Q: What does revPBE+D3 give for Nb3Ir in Pm-3n?
A: The net magnetization is 0.00 μB per atom.

Q: What does PBE0 give for NiWO4 in P2/c (remark: in its own antiferromagnetic order)?
A: The net magnetization is 0.00 μB per atom.

Measurements on GdPt (Pnma) find a saturation moment per atom of 3.35 μB (polycrystal, 4.2 K, spontaneous magnetization).
Q: What does PBE0 give for GdPt in No. 62?
A: The net magnetization is 3.58 μB per atom.

In experiments on Rh2FeSn (I4/mmm), the saturation moment per atom is 0.925 μB.
Task: estimate the BLYP result for tetragonal Heusler Rh2FeSn.
Answer: net magnetization 0.98 μB per atom